| crystal | symmetry | system | functional | remark | result | measured |
|---|---|---|---|---|---|---|
| orthorhombic ordered W₀.₇₅Mo₀.₂₅O₃ | Pmm2 | +1.6% equibiaxial strain in (001) | DFT (PBEsol) | - | mean atomic volume 14.2 A^3/atom | - |
| monoclinic SnSi₃CGe₃ | Cm | -0.75% equibiaxial strain in (010) | DFT (PBEsol) | - | DOS within ~0.2 eV of E_F 0.179 states/eV per atom; ΔE vs. the undeformed cell 1.067 meV per atom; direction-averaged in-plane stress σ_ip (positive for tension) -1.159 GPa | - |
| tetragonal Mo5Si3 | I4/mcm | -0.5% biaxial strain in the (001) plane | DFT (PBE) | - | lattice strain Δd/d_0 of the (001) planes 0.365 % | - |
| TlPb | R-3m | - | PET-OMat-S (machine-learned potential) | - | elastic stiffness c44 14.67 GPa; ν_VRH 0.309; isotropic aggregate V_P 2.167 km/s; polycrystalline transverse sound velocity 1.139 km/s; Debye temperature (elastic) 120.0 K | - |
| LaNiSnH2 | P63/mmc | -3% uniaxial strain along [0001] | DFT-LDA | - | DOS within ~0.2 eV of E_F 0.351 states/eV per atom | - |
| Cs | P63/mmc | - | PBE+D3(BJ) | - | DOS within ~0.2 eV of E_F 1.074 states/eV per atom; avg. Fermi velocity v_F 6.296 10⁵ m/s; energy relative to bcc 0.10 meV per atom | - |
| trigonal ordered InP₀.₅As₀.₅ | P3m1 | - | r2SCAN meta-GGA | - | mean atomic volume 27.1 A^3/atom | - |
| hexagonal TaWCo₆ | P6̄m2 | +0.75% equibiaxial strain in (0001) | DFT-LDA | - | lattice strain Δd/d_0 of the (0001) planes -0.486 % | - |
| tetragonal Pb₃ZrTi₂O₉ | P4mm | +2% equibiaxial strain in (001) | DFT (PBEsol) | - | lattice parameter a 4.032 Å; unit-cell parameter c 12.23 Å; ρ 7.957 g/cm³; ⟨d_NN⟩ 2.062 Å; distance from zirconium to the closest atom in its first coordination shell 1.980 Å; maximum first-shell bond length around zirconium 2.060 Å | - |
| tetragonal tungstia | P4/nmm | - | WC | - | calculated minimum direct energy gap 0.548 eV | WO3 (P21/c): smallest direct gap 3.5 eV (direct optical gap, photoelectrochemical) |
| PtSSe | - | two-dimensional crystal | GFN1-xTB (tight binding) | - | lowest zone-center optical phonon frequency (negative if imaginary) 173.6 1/cm | - |
| cubic Ni₃Pt | Pm3̄m | using the Ni₃Fe cell parameters | DFT (PBE) | doubtful | avg. Fermi velocity v_F 2.756 10⁵ m/s | - |
| cubic ordered InSb₀.₇₅P₀.₂₅ | P4̄3m | - | DFT (PBE) | - | lowest zone-center optical phonon frequency (negative if imaginary) 40.27 1/cm | - |
| aluminium trichloride | - | two-dimensional crystal, in-plane ε_xx = ε_yy = +2% | GLLB-SC | doubtful | electron effective mass 1.74 m0 | - |
| tetragonal LiTlSnSb₂ | P4̄m2 | - | DFT (PBE) | - | E_form -0.08 eV atom⁻¹ | - |
| tetragonal divanadium pentoxide | I4/mmm | - | DFT (PBE) | - | mean atomic volume 15.6 A^3/atom | V2O5 (Pmmn): volume 12.80 Å³/atom (292 K, diffraction) |
| tetragonal Ca₂Bi | I4/mmm | - | PET-MAD-S 1.6 (machine-learned potential) | - | compression modulus 31 GPa | - |
| CuBiS2 | Pnma | +1.5% uniaxial strain along [100] | DFT (PBE) | - | maximum first-shell bond length around bismuth 2.708 Å; mean ε_trans -0.394 % | - |
| trigonal Mg₃SSe₂ | P3m1 | - | DFT (PBEsol) | - | electron effective mass 0.21 m0 | - |
| orthorhombic NaAuClI | Pmm2 | - | PBEsol+D3 | - | electron effective mass 0.21 m0 | - |
| tetragonal CCOC | I4/mmm | -2.4% equibiaxial strain in (001) | DFT (PBEsol) | - | lattice parameter a 3.738 Å; unit-cell parameter c 15.53 Å; ρ 3.776 g/cm³; ⟨d_NN⟩ 2.298 Å; distance from oxygen to the closest atom in its first coordination shell 1.869 Å; maximum first-shell bond length around oxygen 1.869 Å | unstrained Ca2CuO2Cl2 (tetragonal K2NiF4-type, I4/mmm): a = 3.867, c = 15.041 Å (300 K, diffraction) |
| tetragonal calcium zirconium trioxide | P4mm | - | SevenNet-l3i5 (machine-learned potential) | - | E_form -3.13 eV atom⁻¹ | CaZrO3 (Pnma): formation enthalpy -1766.9 kJ/mol, or -3.6625 eV/atom (298 K) |
| AgSbCl4 | C2/m | +3% biaxial strain in the (100) plane, other dimensions held | PBE+D3(BJ) | - | electron effective mass 0.81 m0 | - |
| cubic WCo₂Al | Fm3̄m | spin-paired calculation | DFT (PBE) | - | mean atomic volume 12.6 A^3/atom | - |
| hexagonal MoZrN₂ | P6̄m2 | using the HfZrN₂ cell parameters | DFT (PBEsol) | - | ⟨d_NN⟩ 2.243 Å; average distance from the Mo site to its 6 nearest neighbors 2.220 Å | - |
| rhombohedral ordered GaP₀.₅As₀.₂₅Sb₀.₂₅ | R3m | - | GFN1-xTB (tight binding) | - | elastic stiffness c44 18.17 GPa; ν_VRH 0.406; theoretical Vickers hardness (H_v, empirical model) 1.861 GPa; isotropic aggregate V_P 4.130 km/s; polycrystalline transverse sound velocity 1.640 km/s; Debye temperature (elastic) 190.9 K | - |
| trigonal Ag₂CuAl | P3m1 | - | DFT (PBE) | - | E_form -0.04 eV atom⁻¹ | - |
| 4H-carborundum | - | uniaxial strain ε = +3% along [0001] | PBE+D3(BJ) | - | electron effective mass 0.35 m0 | unstrained SiC (4H, P63mc): electron mass 0.36 m_e (conductivity) |
| cubic Ni₂PdSn | Fm3̄m | - | MACE-MPA-0 (machine-learned potential) | - | E_form -0.23 eV atom⁻¹ | - |
| orthorhombic CrFe₃Ge₈ | C222 | - | DFT (PBEsol) | - | DOS within ~0.4 eV of E_F 0.594 states/eV per atom; spin polarization P close to the Fermi level -9.83 %; max. atomic spin moment m_s 1.358 Bohr magnetons | - |
| NbSi5C6 | P3m1 | - | GFN1-xTB (tight binding) | - | mean atomic volume 11.7 A^3/atom | - |
| monoclinic TaW₃Mo₂ | Cm | uniaxial strain ε = -1% along [010] | EAM (force field) | - | mean atomic volume 16.1 A^3/atom | - |